At the r²SCAN level, Nb2Ta2CN3 (Cmmm, orthorhombic) shows a density of states within about 0.2 eV of the Fermi energy of 0.357 states/eV per atom.

At the GGA-PBEsol level, MnFeNi2 (Pmmm, orthorhombic) (+2.4% biaxial strain parallel to (001)) (remark: not the ground state) shows a V/N of 11.0 Å³/atom.

At the PET-OMAD-S+D3(BJ) (machine-learned potential) level, In2Ga3P3As2 (Cm, monoclinic) shows a modulus of rigidity (Hill average) of 34.44 GPa, a modulus of elasticity (Hill average) of 89.08 GPa, a νH of 0.293, a Vickers hardness predicted by an empirical model of 5.201 GPa, a longitudinal acoustic velocity (polycrystalline average) of 4.834 km/s and a polycrystalline transverse sound velocity of 2.615 km/s.

At the GGA-PBEsol level, NiVSbO6 (Cc) (remark: not the ground state; doubtful: the gap is so narrow that the bands may be inverted) shows an effective mass of electrons of 2.20 m_e.

At the GGA-PBEsol level, CdZnO2 (P3m1, trigonal) (uniaxial [0001] strain of -2%) (remark: without LO-TO splitting) shows a highest-frequency Γ mode without LO–TO splitting of 548 1/cm.

When unstrained SiSe2 (Ibam) is measured, the volume is 28.28 Å³/atom (diffraction). According to PBE+D3(BJ), SiSe2 (Ibam, orthorhombic) (+1.5% biaxial strain parallel to (100)) has a V/N of 27.6 Å³/atom.

At the optB86b-vdW level, Pb4SSeTe2 (Pmm2, orthorhombic) (+0.8% biaxial strain parallel to (001)) shows a calculated E_gap of 0.48 eV.

According to rev-vdW-DF2, WMo3Te8 (Pm, monoclinic) has a density of states within about 0.4 eV of the Fermi energy of 0.347 states/eV per atom.

At the GGA-PBEsol level, a nanosheet of MoReS4 (uniaxial Δa/a0 = +1% at fixed transverse dimensions, with a the shortest lattice vector) shows a mean nearest-neighbour distance of 2.377 angstrom, a distance between the outermost atomic planes of 3.272 angstrom, a shortest bond length from Re to its first coordination sphere of 2.359 angstrom and a distance from rhenium to the furthest atom in its first coordination sphere of 2.396 angstrom.

At the r²SCAN level, Sr2GeMnO6 (P-3m1, trigonal) (remark: not the ground state) shows a hole eff. mass (directional harmonic avg.) of 1.635 m_e and a largest single-site spin moment (m_max) of 2.492 μB.

According to GGA-PBE, KSc2AgSe4 (P2/m) (remark: doubtful) has an effective mass of electrons of 0.65 m_e.

At the PBEsol+D3 level, CdZnTe2 (P3m1) shows a V/N of 29.8 Å³/atom.

According to GGA-PBE, NbMo3N4 (P-3m1, trigonal) has a V/N of 10.3 Å³/atom.

According to LDA, PdNi3Si4 (Pm, monoclinic) (remark: doubtful: it includes the strain energy of another functional's geometry) has an E_form of -0.58 eV per atom.

At the revPBE level, RuCoNiSi6 (P3m1) (+6.75% shear strain between [0001] and [1-100]) shows a calculated E_gap of 0.00 eV.

According to r²SCAN, CuAlSSe (R3m, rhombohedral) (-2.25% biaxial strain parallel to (11-20)) (remark: without LO-TO splitting) has a highest-frequency Γ mode without LO–TO splitting of 543 1/cm.

Measurements on unstrained AgO (C2/c) find a volume of 13.33 Å³/atom (diffraction). At the r²SCAN level, AgO (P42/mmc, tetragonal) (-0.8% biaxial strain parallel to (001)) shows a V/N of 14.4 Å³/atom.

According to r²SCAN, AgSnAs (P42/mmc, tetragonal) (remark: doubtful: it includes the strain energy of another functional's geometry) has an E_form of 0.25 eV per atom.

According to GGA-PBE, Sr3Mg3N4 (P2/m, monoclinic) (remark: without LO-TO splitting) has a highest-frequency Γ mode without LO–TO splitting of 690 1/cm.

At the GGA-PBEsol level, Ge3Si3N8 (R3, rhombohedral) shows a frequency of the lowest Γ-point optical mode (negative values denote imaginary frequencies) of 171.5 1/cm.

At the EAM (force field) level, Fe3PtPd4 (P4/mmm) (remark: without LO-TO splitting) shows a highest-frequency Γ mode without LO–TO splitting of 240 1/cm.

Measurements on Co2Si (Pnma) at ambient pressure find a volume of 10.89 Å³/atom (diffraction). At the GGA-PBEsol level, Co2Si (P63/mmc) (at 6 GPa) shows a V/N of 10.1 Å³/atom.

According to GGA-PBEsol, MgSnGe2N4 (Cm, monoclinic) has a V/N of 13.3 Å³/atom.

At the GGA-PBE level, a sheet of Bi2SeTe2 shows an effective mass of electrons of 0.10 m_e.